Simulation summary

| compound | space group | case | theory | volume [Å³ per atom] | experiment |
|---|---|---|---|---|---|
| Ba<sub>2</sub>MgAg<sub>3</sub>Sn<sub>4</sub> | P-4m2 | - | DFT-r2SCAN | 27.3 | - |
| Hf6InGaN | P3m1 | - | DFT-r2SCAN | 18.9 | - |
| NiAs-type IrSn | P6<sub>3</sub>/mmc | under an applied pressure of 6 GPa | DFT-r2SCAN | 18.9 | IrSn (P63/mmc) at ambient pressure: volume 19.05 Å³/atom (diffraction) |
| rosiaite-type PbSb<sub>2</sub>O<sub>6</sub> | - | under uniaxial strain of +1.5% in the [1-100] direction | DFT-PBEsol | 14.7 | unstrained PbSb2O6 (P-31m): volume 14.54 Å³/atom (diffraction) |